Computed values

Experimentally, Zn0.6Mg0.4O (alloy, wurtzite, P63mc) has an optical gap of 4.35 eV (film, 298 K, approximate, excitonic absorption edge, barrier layers, optical transmittance). Within B3LYP, Mg2 O5 Zn3 (space group Imm2) is found to have a theoretical width of the largest electronic gap close to EF of 3.556 eV and a theoretical electronic gap between occupied and empty levels of 3.556 eV.
Substitutional chlorine on the sulfur site (site 3 of 5) in S5 Se1 Zn6 (space group P3m1) (substituted fraction x = 1/20) was studied in PBE+D3 (remark: doubtful), where its theoretical width of the largest electronic gap close to EF equals 1.443 eV.
Within PBE+D3(BJ), substitutional bromine on the selenium site in bismuth oxyselenide (Bi2O2Se) (space group I4/mmm) (substituted fraction x = 1/5) is found to have a theoretical width of the largest electronic gap close to EF of 0.472 eV and a theoretical electronic gap between occupied and empty levels of 0.000 eV.
The neutral oxygen vacancy in Hg2 O4 Si1 (space group Fddd) (28-atom simulation cell) was studied in PBE0@PBE, where its theoretical width of the largest electronic gap close to EF equals 3.236 eV and its theoretical electronic gap between occupied and empty levels equals 3.236 eV.
Bi2 Mn1 Se2 Te2 (space group P1) was studied in rVV10, where its theoretical width of the largest electronic gap close to EF equals 0.550 eV and its theoretical electronic gap between occupied and empty levels equals 0.550 eV.
Within r²SCAN0, the neutral nitrogen vacancy (site 3 of 6) in Al3 Ga2 N6 Sc1 (space group Cm) (36-atom simulation cell) is found to have a theoretical width of the largest electronic gap close to EF of 1.659 eV, a theoretical electronic gap between occupied and empty levels of 1.473 eV, a total magnetization of the cell of 1 μB and a largest local magnetic moment (spin contribution) of 0.133 μB.
Within HSEsol, Hf1 O8 Si2 Th1 (space group I-4m2) is found to have a theoretical width of the largest electronic gap close to EF of 6.447 eV and a theoretical electronic gap between occupied and empty levels of 6.447 eV.
Within hybrid DFT (HSE06), S8 Sn3 Ti1 (space group R-3m) is found to have a theoretical width of the largest electronic gap close to EF of 1.397 eV and a theoretical electronic gap between occupied and empty levels of 1.397 eV.
Substitutional antimony on the tungsten site (next to 3 S, 2 Se and 1 Te) in S4 Se2 Te4 W5 (space group Cm) (10% Sb substitution) was studied in hybrid DFT (HSE06), where its theoretical width of the largest electronic gap close to EF equals 0.307 eV, its theoretical electronic gap between occupied and empty levels equals 0.307 eV, its total magnetization of the cell equals 1 μB and its largest local magnetic moment (spin contribution) equals 0.347 μB.
Within DFT (PBE), a neutral Ge vacancy in GeSiO4 (space group Cmmm) (24-atom cell) (remark: doubtful: the moment doesn't fit the electron count, so bands are partly filled on this k-mesh) is found to have a theoretical width of the largest electronic gap close to EF of 2.789 eV and a theoretical electronic gap between occupied and empty levels of 0.000 eV.
Ge3 N8 Zr3 (space group R-3m) was studied in RPBE, where its theoretical width of the largest electronic gap close to EF equals 1.240 eV and its theoretical electronic gap between occupied and empty levels equals 1.240 eV.
The neutral selenium vacancy (site 1 of 3) in S3 Se3 Sn2 Ti1 (space group P3m1) (36-atom simulation cell) was studied in HSE03 (remark: doubtful: the cells may differ in a second way, such as a distortion that only some of them made, so their differences needn't come from the stated change), where its theoretical width of the largest electronic gap close to EF equals 0.603 eV and its theoretical electronic gap between occupied and empty levels equals 0.603 eV.
Within PBE+D3(BJ), substitutional aluminum on the silicon site in a sheet of C1 O2 Si2 (substituted fraction x = 1/8) is found to have a theoretical width of the largest electronic gap close to EF of 1.777 eV and a theoretical electronic gap between occupied and empty levels of 0.000 eV.
In the lab, undoped Ba1 Cu2 Se2 (Pnma) shows a band gap of 1.63 eV (diffuse reflectance). A neutral native selenium interstitial in Ba1 Cu2 Se2 (space group I4/mmm) (25-atom simulation cell) was studied in PW91, where its theoretical width of the largest electronic gap close to EF equals 0.373 eV and its theoretical electronic gap between occupied and empty levels equals 0.373 eV.
The neutral nitrogen vacancy (site 3 of 4) in Ge1 N4 Si2 (space group P2_1/m) (28-atom simulation cell) was studied in AM05, where its theoretical width of the largest electronic gap close to EF equals 1.312 eV and its theoretical electronic gap between occupied and empty levels equals 0.000 eV.
S substituting for Cl in Na6O2BrCl (space group Fm-3m) (1 in 4) was studied in DFT (PBE), where its theoretical width of the largest electronic gap close to EF equals 2.329 eV and its theoretical electronic gap between occupied and empty levels equals 0.000 eV.